According to PBEsol, ordered Mg₀.₂Cd₀.₄Zn₀.₄Se in #119 (remark: doubtful) has a mean electronic dielectric constant ε_∞ of 7.005 and a long-wavelength refractive index n_∞ averaged over polarisation directions of 2.647.
At the PET-OMAD-S (machine-learned potential) level, AgGa₂Ge in #123 shows a G_H of 4.53 GPa, an E_VRH of 13.31 GPa, a single-crystal elastic constant C11 of 74.11 GPa, a single-crystal elastic constant C12 of 69.71 GPa, a single-crystal elastic constant C13 of 63.81 GPa and a single-crystal elastic constant C33 of 79.54 GPa.
In the lab, CaCN2 (R-3m) shows a highest zone-centre phonon of 2031 cm⁻¹ (powder, IR absorption). At the PBEsol level, CaCN2 in R-3m (remark: without LO-TO splitting) shows a highest phonon wavenumber at q = 0 (without LO–TO splitting) of 2074 1/cm.
Experimentally, unstrained Ba2LaO6Ru (P-1) has an ordered moment of 1.96 μB (powder, for Ru, neutron diffraction). According to WC, Ba₂LaO₆Ru in #148 (+2% [112̄0] uniaxial strain) (remark: not the ground state) has a largest on-site spin moment of 1.859 μB.
At the SevenNet-0+D3(BJ) (machine-learned potential) level, ScCuSnS3 in Cmc21 shows a V/N of 19.1 Å3/atom.
At the BLYP+D3(BJ) level, Rb2PBr5 in I4mm shows a frequency of the lowest Γ-point optical mode (negative values denote imaginary frequencies) of 21.73 1/cm.
According to r2SCAN, O₈Ru₃V in #71 has a ΔE_f of -1.52 eV atom⁻¹.
At the HISS level, FeTe in P63/mmc (on the lattice of PdTe) shows a magnetization M of 1.01 μ_B/atom.
According to r2SCAN, Mg₃Y in #221 has a frequency of the lowest Γ-point optical mode (negative values denote imaginary frequencies) of 160.8 1/cm.
According to OFR2, MoPt in Amm2 has a V/N of 15.1 Å3/atom.
In the lab, unstrained Ag (Fm-3m) shows a volume of 16.87 Å³/atom (diffraction). At the EAM (force field) level, Ag in Fm-3m (+3% biaxial strain in the (111) plane) shows a V/N of 17.7 Å3/atom.
At the rev-vdW-DF2 level, AsCo₂S₂Sb in #4 (+3% [001] uniaxial strain) shows an energy difference ΔE with respect to the unstrained lattice of 11.12 meV/atom and a uniaxial stress (tension positive) of 7.584 GPa.
According to PET-MAD-S 1.6+D3(BJ) (machine-learned potential), Zn2F3I in Cm has a frequency of the lowest Γ-point optical mode (negative values denote imaginary frequencies) of -28.31 1/cm.
At the SevenNet-0 (machine-learned potential) level, Hf₂PtSi₂ in #71 shows a G_H of 56.66 GPa, an E_VRH of 154.0 GPa, a ν_H of 0.359, a polycrystalline longitudinal elastic wave velocity v_l of 4.624 km/s, a polycrystalline shear wave velocity of 2.168 km/s and an elastic-constant Debye temperature T_D of 283.9 K.
According to MGGAC, PdSeO4 in C2/c has a computed bandgap of 2.06 eV.
At the PBEsol level, AgPdSn in Amm2 shows a ΔE_f of -0.24 eV atom⁻¹.
At the r2SCAN level, ordered In₀.₅Al₀.₅N in #156 (+1% isotropic strain within the (112̄0) plane) shows a lattice parameter a of 3.328 Å, a unit-cell edge length c of 5.511 Å, a density of 5.382 g/cm³, an average distance from each atom to its closest neighbor of 1.958 Å, a min. In–1NN distance of 2.106 Å and a maximum distance from In to its first-shell neighbors of 2.200 Å.
According to r2SCAN, YScInN3 in I4mm (-0.8% biaxial strain in the (001) plane) has a lattice parameter a of 3.307 Å, a unit-cell edge length c of 14.17 Å, a density of 6.233 g/cm³, an average distance from each atom to its closest neighbor of 2.275 Å, a min. Sc–1NN distance of 2.247 Å and a maximum distance from Sc to its first-shell neighbors of 2.338 Å.
According to PBEsol, BeZn2OTe2 in P63mc has a V/N of 20.4 Å3/atom.
According to PBEsol+D3, BrO₄Sb₃ in #123 has a V/N of 16.1 Å3/atom.
At the sX-LDA level, SnSr₄Te₅ in #139 shows a computed minimum direct band gap of 1.091 eV.
At the HSE06 level, Al₂GaHf in #123 shows a computed bandgap of 0.00 eV.
At the SevenNet-0 (machine-learned potential) level, B2 RuTi in #221 (remark: without LO-TO splitting) shows a highest phonon wavenumber at q = 0 (without LO–TO splitting) of 148 1/cm.
At the M06 level, In5PAs2Sb2 in Imm2 shows a computed bandgap of 0.37 eV.